compound & symmetry & functional & result & measured \\
\hline
Na$_{2}$UPu$_{2}$Se$_{6}$ & #12 & r2SCAN+rVV10 & electron effective mass for density of states calculations 10 m_0; effective density of states at the conduction band edge at room temperature 8.5e+20 cm⁻³; energy distance to the next-lowest conduction band with the same spin orientation 0.00 eV; exchange splitting between the conduction band minima of the two spin channels 0.97 eV; effective mass of a hole (m*$_{h}$) 1.7 m_0; hole DOS effective mass 2.5 m_0 & - \\
CaNp(PO$_{4}$)$_{2}$ & #5 & r2SCAN+U & average Bader charge of Ca 1.69 e; average Bader charge of Np 2.72 e; average Bader charge of P 3.87 e; average Bader charge of O -1.52 e & - \\
Hf$_{3}$Pd$_{2}$Al$_{4}$ & #12 & DFT (r2SCAN) & plasma frequency ω$_{p}$ 3.21 eV; Fermi velocity v$_{F}$ (rms) 3.49 ×10⁵ m/s; interconnect figure of merit ρλ 17.8 ×10⁻¹⁶ Ω m²; lowest plasma frequency ω$_{p}$ 2.82 eV; maximum Drude plasma frequency 3.80 eV; resistivity scaling figure of merit ρλ for the best axis 12.9 ×10⁻¹⁶ Ω m² & - \\
C$_{18}$H$_{12}$O$_{14}$Y$_{2}$ & #2 & r2SCAN+rVV10 & shortest H–O distance 0.98 Å; shortest H–C distance 1.08 Å; shortest C–O distance 1.25 Å; nearest-neighbour spacing d(C–C) 1.38 Å; shortest Y–O distance 2.24 Å & - \\
CaCuCl$_{3}$ & #15 & r2SCAN+SOC & spin-splitting energy ΔE (VB) 0.00 meV; valence-band linear Rashba/Dresselhaus spin-splitting coefficient 0.00 eV Å; spin splitting of the conduction band 0.00 meV; linear spin-splitting coefficient of the conduction band 0.00 eV Å & - \\
NpSbSe$_{4}$ & #12 & r2SCAN+rVV10 & abs(m$_{spin}$) on Np (SOC) 2.83 μ_B & - \\
Nb$_{3}$AuC$_{2}$ & #194 & DFT (r2SCAN) & ε″ (interband, 3 eV) 14; ε″ (interband, 5 eV) 11 & - \\
Ni$_{2}$AuIn & #119 & DFT (r2SCAN) & real dielectric function ε$_{1}$(633 nm) -5.1; absorptive part ε$_{2}$ of the complex permittivity for 633 nm light 14 & - \\
KUWO6 & Imma & r2SCAN+U & electron effective mass for density of states calculations 2.2 m_0; effective density of states at the conduction band edge at room temperature 8.4e+19 cm⁻³; energy distance to the next-lowest conduction band with the same spin orientation 0.00 eV; hole DOS effective mass 37 m_0; effective density of states in the valence band at room temperature 5.8e+21 cm⁻³; VB1–VB2 splitting in the spin channel of the VBM 0.00 eV & - \\
KMgTiBr$_{6}$ & #9 & r2SCAN+U+rVV10 & electron effective mass along b 8.4 m_0; m$_{n}$* at 11° to the bc-plane normal 19 m_0 & - \\
NaAmPO$_{4}$ & #156 & hybrid DFT (HSE06) & calculated VBM–CBM gap 1.68 eV & - \\
Ba2IrAuN & P4/mmm & r2SCAN+rVV10 & per-atom electron population of the occupied N(2p) states 4.2; band center ε_2p − E$_{F}$ of occupied N states -4.78 eV & - \\
NaThON & #166 & DFT (r2SCAN) & m$_{e}$* (∥ ab) 0.50 m_0; m$_{e}$* along c 0.61 m_0 & - \\
Fe$_{5}$Al$_{4}$ & #139 & DFT (r2SCAN) & hyperbolic bandwidth 0.00 eV; average interband contribution to Im(ε) in the 800–2500 nm range 40 & - \\
AlTi2VO6 & P1 & hybrid DFT (HSE06) & largest sphere-integrated V moment magnitude 2.02 μ_B; largest sphere-integrated Ti moment magnitude 0.62 μ_B & - \\
NaNiHP$_{2}$O$_{7}$ & #2 & r2SCAN+U shifted to the HSE06 gap & refractive index at 589 nm in a direction 43° from the b axis 1.62; n (λ = 589 nm, E at 22° to c) 1.64; refractive index at 589 nm in a direction 49° from the b axis 1.67 & - \\
C$_{9}$H$_{12}$F$_{9}$OP & #161 & r2SCAN+rVV10 & valence-band separation E$_{v1}$ − E$_{v2}$ 0.00 eV & - \\
La$_{2}$ScGe$_{2}$ & #71 & DFT (r2SCAN) & V$_{zz}$(La) -4.34 ×10²¹ V/m²; (V$_{xx}$ − V$_{yy}$)/V$_{zz}$ at the La site 0.05; La NQCC (absolute value) 21.6 MHz; max. NQR freq. (La) 4.64 MHz; V$_{zz}$(Sc) 3.48 ×10²¹ V/m²; (V$_{xx}$ − V$_{yy}$)/V$_{zz}$ at the Sc site 0.27 & - \\
SrRu$_{2}$BP & #107 & DFT (r2SCAN) & V$_{zz}$(Sr) -8.44 ×10²¹ V/m²; (V$_{xx}$ − V$_{yy}$)/V$_{zz}$ at the Sr site 0.00; Sr NQCC (absolute value) 62.2 MHz; max. NQR freq. (Sr) 10.4 MHz; V$_{zz}$(Ru) 12.3 ×10²¹ V/m²; (V$_{xx}$ − V$_{yy}$)/V$_{zz}$ at the Ru site 0.16 & - \\
CsGd(SO$_{4}$)$_{2}$ & #155 & DFT (r2SCAN) & per-atom electron population of the occupied Cs(5p) states 6.0; band center ε_5p − E$_{VBM}$ of occupied Cs states -5.24 eV; per-atom electron population of the occupied Gd(5d) states 1.1; band center ε_5d − E$_{VBM}$ of occupied Gd states -4.13 eV; per-atom electron population of the occupied Gd(4f) states 7.1; band center ε_4f − E$_{VBM}$ of occupied Gd states -2.62 eV & - \\
Pb$_{4}$HgCl$_{8}$ & #12 & r2SCAN+rVV10 & calculated minimum vertical gap between the valence and conduction bands 2.38 eV; bandgap calculated with spin–orbit coupling (SOC) 2.02 eV & - \\
InAl3Sb4 & P-43m & r2SCAN+rVV10 & elastic modulus c$_{11}$ 81.2 GPa; elastic modulus c$_{12}$ 40.9 GPa; elastic modulus c$_{44}$ 37.6 GPa & - \\
ScAuAl & #189 & DFT (r2SCAN) & per-atom electron population of the occupied Sc(3d) states 1.8; band center ε_3d − E$_{F}$ of occupied Sc states -2.14 eV; per-atom electron population of the occupied Au(5d) states 9.5; band center ε_5d − E$_{F}$ of occupied Au states -5.68 eV; per-atom electron population of the occupied Al(3p) states 2.6; band center ε_3p − E$_{F}$ of occupied Al states -3.10 eV & - \\
U$_{2}$Cm$_{3}$O$_{10}$ & #8 & r2SCAN+U & m*$_{h}$,b 1.9 m_0; hole effective mass at 8 degrees from the direction perpendicular to the ab plane 2.4 m_0; hole effective mass at 8° from the a axis 6.3 m_0 & - \\
C$_{16}$H$_{14}$O$_{4}$S & #2 & r2SCAN+rVV10 & effective mass of holes at an angle of 6° to [01$\bar{1}$] 2.8 m_0; effective mass of holes at an angle of 14° to [011] 34 m_0 & - \\
Al$_{2}$PrSi$_{2}$ & No. 164 & DFT (r2SCAN) & N(E$_{F}$) 0.34 per eV per atom & - \\
rock-salt PuSb & - & r2SCAN+rVV10 & bulk elastic modulus 56 GPa & bulk modulus 68 GPa \\
C$_{6}$H$_{2}$O$_{2}$N$_{2}$Cl$_{2}$ & #2 & hybrid DFT (HSE06) & calculated VBM–CBM gap 2.49 eV & - \\
YV6Sn6 & P6/mmm & DFT (r2SCAN) & elastic modulus c$_{11}$ 252 GPa; elastic modulus c$_{12}$ 74.3 GPa; elastic modulus c$_{13}$ 59.4 GPa; elastic modulus c$_{33}$ 270 GPa; elastic modulus c$_{44}$ 80.5 GPa & - \\
CuHgPuO5 & C2/c & r2SCAN+U & volume 15.1 Å³/atom & - \\
Ag2AuGa2 & C2/c & DFT (r2SCAN) & per-atom electron population of the occupied Ga(4p) states 2.3; band center ε_4p − E$_{F}$ of occupied Ga states -3.82 eV & - \\
RbCuTe & #12 & r2SCAN+rVV10 shifted to the HSE06 gap & refractive index in the long-wavelength limit 2.36; clamped-ion dielectric permittivity ε(∞) 5.58; optical constant n at 589 nm 2.60; long-wavelength birefringence 0.465; birefringence at 589 nm 0.620; photon energy hν at the 1 per micron onset of direct absorption 1.73 eV & - \\